Simulation summary

We ran r2SCAN+rVV10 on guanajuatite (dibismuth triselenide) and found that its atomic volume is 28.4 Å³/atom. In experiments on Bi2Se3 (Pnma), the volume is 28.11 Å³/atom (diffraction). When tellurium(IV) oxide (TeO2) [C2/c] is calculated with r2SCAN+rVV10, the atomic volume is 15.3 Å³/atom. In the lab, TeO2 (P41212) shows a volume of 14.70 Å³/atom (diffraction). When ordered Rb0.5Li0.5Cl [Cmcm] is calculated with r2SCAN0, the atomic volume is 26.6 Å³/atom. We ran r2SCAN on GeInNi [I4_1/acd] and found that its atomic volume is 16.6 Å³/atom.